DFT results

Measurements on BiInO3 (Pna21) find a = 5.955, b = 5.602, c = 8.386 Å (diffraction, on the paper's own axes). r2SCAN meta-GGA predicts that perovskite bismuth indate (space group No. 33) has a lattice parameter along the a axis of 5.978 Å, a b-axis lattice constant of 5.638 Å, a lattice constant c of 8.416 Å, a D_calc of 8.707 g/cm^3, a mean NN distance of 2.163 Å and an In–neighbour distance averaged over the 6 closest atoms of 2.194 Å.
GAM gives a (10-10) slab of Ag2CoCu3 (space group No. 164) (9.2-Å-thick slab) (remark: doubtful: it includes the strain energy of another functional's geometry) a surface energy per unit area of 0.99 J/m².
MVS predicts that the (010) surface of Pd4AuIn (space group C2/m) (3.9 Å film) has a D(E) averaged from about 0.2 eV below to about 0.2 eV above E_F of 0.662 states/eV per atom.
vdW-DF2 predicts that Ge3Zr5 (space group No. 193) has a D(E) averaged from about 0.4 eV below to about 0.4 eV above E_F of 0.568 states/eV per atom.
DFT (PBEsol) predicts that a neutral Ca-site vacancy (V(Ca)) (20-fold site) in B2Ca3Pt6Si (space group No. 12) (36-atom host supercell, chemical potentials taken from the elemental phases) has a formation energy E_f of 2.32 eV.
DFT (PBEsol) gives a (10-10) slab of Au6SiSr (space group No. 166) (9.7-Å-thick slab) an electron work function of 4.32 eV.
r2SCAN meta-GGA gives a substitutional Ru impurity at the Rh site (Ru(Rh)) (next to 10 Co and 2 Rh) in Co7Rh3 (space group No. 8) (1-in-9 replacement) a lattice parameter along the a axis of 4.456 Å, a b-axis lattice constant of 12.94 Å, a lattice constant c of 4.112 Å, a mean dopant–neighbour distance over the 12 closest atoms of 2.565 Å and a relative change in mean atomic volume of 0.050 %.
DFT (PBEsol) predicts that a neutral C-site vacancy (V(C)) in CHf2Sb (space group No. 194) (simulation box of 32 atoms) has a D(E) averaged from about 0.4 eV below to about 0.4 eV above E_F of 0.475 states/eV per atom.
r2SCAN meta-GGA gives a (10-10)-cut slab of Ag6LaSr2 (~14 Å thick ({11-20} of the parent hexagonal lattice)) an electron work function of 3.20 eV.
r2SCAN+SOC predicts that Cd substituting for Hf in HfCoSi (space group Pnma) (1 in 8) (remark: doubtful: it includes the strain energy of another functional's geometry) has a substitution energy E_sub of 2.89 eV.
r2SCAN+SOC predicts that a substitutional Tl impurity at the Al site (Tl(Al)) in AlSc2Si2 (space group No. 127) (1-in-6 replacement) has a substitution energy E_sub of 1.34 eV.
HSE06 hybrid DFT predicts that FeHfMnSi2 (space group No. 119) has a theoretical VBM–CBM gap of 0.00 eV.
DFT (PBEsol) gives a neutral Hf-on-Ti antisite (Hf(Ti)) in HfNi4Ti (space group No. 216) (simulation box of 24 atoms) a D(E) averaged from about 0.4 eV below to about 0.4 eV above E_F of 1.028 states/eV per atom.
HSE06 hybrid DFT predicts that a substitutional Se impurity at the O site (Se(O)) (site 2 of 3) in Hf3O8Sr2 (space group No. 12) (1-in-16 replacement) has a theoretical max. energy gap near E_F of 4.774 eV and a theoretical energy separation between the highest filled and lowest empty states of 4.774 eV.
HSE06 hybrid DFT predicts that a neutral F interstitial (F(i)) in S8SnTaW2 (space group No. 44) (simulation box of 24 atoms) (remark: doubtful: the cells may differ in a second way, such as a distortion that only some of them made, so their differences needn't come from the stated change) has a D(E) averaged from about 0.4 eV below to about 0.4 eV above E_F of 0.054 states/eV per atom.
HSE06 hybrid DFT predicts that a substitutional Zn impurity at the Ga site (Zn(Ga)) in GaPt6Y (space group No. 123) (1-in-4 replacement) has a D(E) averaged from about 0.4 eV below to about 0.4 eV above E_F of 0.509 states/eV per atom.
DFT (PBEsol) gives a neutral In-on-P antisite (In(P)) (site 4 of 4) in As2In7P4Sb (space group No. 8) (42-atom host supercell, chemical potentials taken from the elemental phases) (remark: doubtful) a formation energy E_f of 2.00 eV.
HSE06 hybrid DFT predicts that a neutral Ir self-interstitial (Ir(i)) in B2BaIrRh (space group No. 119) (simulation box of 25 atoms) has a D(E) averaged from about 0.4 eV below to about 0.4 eV above E_F of 0.195 states/eV per atom.
HSE12s predicts that a (10-11) slab of copper germanide (Cu3Ge) (space group No. 194) (12.2-Å-thick slab) has a theoretical VBM–CBM gap of 0.00 eV.
SevenNet-0 (machine-learned potential) predicts that Zr6AlO (space group R-3) has a formation energy of -0.70 eV/atom.
HSEsol gives a neutral Rh self-interstitial (Rh(i)) in La4Rh3 (space group No. 220) (simulation box of 28 atoms) (remark: doubtful: the average over energy may be far from the value at the Fermi level itself, and can even change the other way) a D(E) averaged from about 0.4 eV below to about 0.4 eV above E_F of 0.468 states/eV per atom.
r2SCAN+SOC gives a (11-20) slab of C2In2TaTi3 (space group No. 156) (4.7-Å-thick slab) an electron work function of 3.86 eV.
DFT (PBEsol) predicts that Pt4Si4Ti3 (space group No. 12) has a D(E) averaged from about 0.4 eV below to about 0.4 eV above E_F of 0.554 states/eV per atom.
DFT (PBEsol) predicts that a neutral Cl-site vacancy (V(Cl)) (next to 1 Cs, 3 K and 2 Rb) in Cl4CsK2Rb (space group No. 10) (simulation box of 32 atoms) has a total spin moment m_s of the cell of 1 μ_B and a largest local magnetic moment (spin contribution) of 0.026 μ_B.
r2SCAN meta-GGA predicts that a substitutional Sc impurity at the Ti site (Sc(Ti)) in Mo4Ti (space group No. 166) (1-in-7 replacement) has a lattice parameter along the a axis of 4.448 Å, a lattice constant c of 13.76 Å, a mean dopant–neighbour distance over the 14 closest atoms of 2.934 Å and a relative change in mean atomic volume of 0.636 %.
HSE06 hybrid DFT gives a (1 0 0) slab of FrH5Rb4 (space group No. 71) (6.4-Å-thick slab) a theoretical VBM–CBM gap of 2.58 eV.
DFT (PBEsol) gives a (100)-cut slab of tungsten monoboride (WB) (thickness of about 10 Å, with substitution of the outermost W by Mo) a mean NN distance of 2.055 Å, a vertical distance between the top and bottom atoms of 7.825 Å and a nearest-neighbour separation between a substitutional atom and the host film of 2.202 Å.
HSE06 hybrid DFT gives a (1 1 0) slab of AlCu2Pt (space group No. 216) (8.4-Å-thick slab) (remark: doubtful) a D(E) averaged from about 0.2 eV below to about 0.2 eV above E_F of 0.230 states/eV per atom.
WC predicts that Cs4Mg2Pb2AsP3 (space group Fmm2) has a D(E) averaged from about 0.4 eV below to about 0.4 eV above E_F of 0.214 states/eV per atom.
DFT (PBEsol) gives N2OZr2 (space group No. 139) (remark: doubtful: it relaxed to a cell whose proportions differ from the given one's by over 8%) a mean atomic volume of 17.5 Å³ per atom.
r2SCAN meta-GGA gives AuPt6Rh (space group No. 123) a D(E) averaged from about 0.4 eV below to about 0.4 eV above E_F of 1.421 states/eV per atom.
DFT (PBEsol) predicts that a (11-20) slab of CuF6Pb (space group No. 148) (10.8-Å-thick slab) has a largest local magnetic moment (spin contribution) of 0.717 μ_B.